DFT results

rhombohedral Pb$_{2}$FeRuO$_{6}$ (No. 146) | DFT-HSE06 | E$_{f}$ -1.16 eV/atom
tetragonal AlBN$_{2}$ (No. 122) | DFT-HSE06 | E$_{f}$ -1.16 eV/atom
rhombohedral Ta$_{5}$C$_{4}$S$_{2}$ (No. 166) | r2SCAN+D4 | E$_{f}$ -0.85 eV/atom
hexagonal FeAlBP$_{3}$O$_{12}$ (No. 174) | r2SCAN+U | E$_{f}$ -2.57 eV/atom
tetragonal BeGa$_{2}$GeP$_{4}$ (No. 121) | r2SCAN+rVV10 | E$_{f}$ -0.42 eV/atom
NaCl-type TlBr | DFT-r2SCAN | E$_{f}$ -0.97 eV/atom; vs measured: TlBr (Pm-3m): formation enthalpy = -173.2 kJ/mol, or -0.8975 eV/atom (298.15 K)
trigonal SrIr$_{2}$O$_{6}$ (No. 162) | DFT-r2SCAN | E$_{f}$ -1.40 eV/atom
orthorhombic KCu$_{2}$VO$_{4}$ (No. 31) | DFT-HSE06 | E$_{f}$ -1.63 eV/atom
BiScSe3 (P21/m) | r2SCAN+rVV10 | E$_{f}$ -1.17 eV/atom
hexagonal B$_{6}$TeO$_{12}$ (No. 168) | DFT-HSE06 | E$_{f}$ -2.01 eV/atom
orthorhombic CuCl$_{2}$ (No. 58) | r2SCAN+rVV10 | E$_{f}$ -0.80 eV/atom; vs measured: CuCl2 (C2/m): formation enthalpy = -218 kJ/mol, or -0.753 eV/atom (298 K)
hexagonal RaGe$_{4}$O$_{9}$ (No. 188) | DFT-HSE06 | E$_{f}$ -1.95 eV/atom
La2Y (P63/mmc) | DFT-PBEsol | E$_{f}$ 0.01 eV/atom
monoclinic NaCuAl$_{2}$Te$_{4}$ (No. 5) | r2SCAN+rVV10 | E$_{f}$ -0.56 eV/atom
monoclinic Hg$_{3}$S$_{2}$O$_{7}$ (No. 13), ISPIN = 1 | rev-vdW-DF2 | E$_{f}$ -0.96 eV/atom
B3 BeS | r2SCAN+rVV10 | E$_{f}$ -1.24 eV/atom; vs measured: formation enthalpy = -1.21 eV/atom (298 K, thermochemical tables)
Ca2Ga2O5 (Ima2) | DFT-HSE06 | E$_{f}$ -2.46 eV/atom
orthorhombic BaPbHf$_{2}$S$_{6}$ (No. 31) | HSEsol | E$_{f}$ -1.66 eV/atom
Tc9Ni (P21/m) | DFT-r2SCAN | E$_{f}$ -0.04 eV/atom
hexagonal AgIn$_{2}$MoS$_{2}$ (No. 187) | r2SCAN+rVV10 | E$_{f}$ -0.42 eV/atom
orthorhombic Cr$_{2}$O$_{3}$F (No. 38) | DFT-r2SCAN | E$_{f}$ -2.46 eV/atom
monoclinic LiVO$_{3}$ (No. 15) | DFT-r2SCAN | E$_{f}$ -2.53 eV/atom
orthorhombic Ba$_{4}$Pt (No. 65) | r2SCAN+rVV10 | E$_{f}$ -0.43 eV/atom
cubic CoTiTe (No. 216) | DFT-r2SCAN | E$_{f}$ -0.36 eV/atom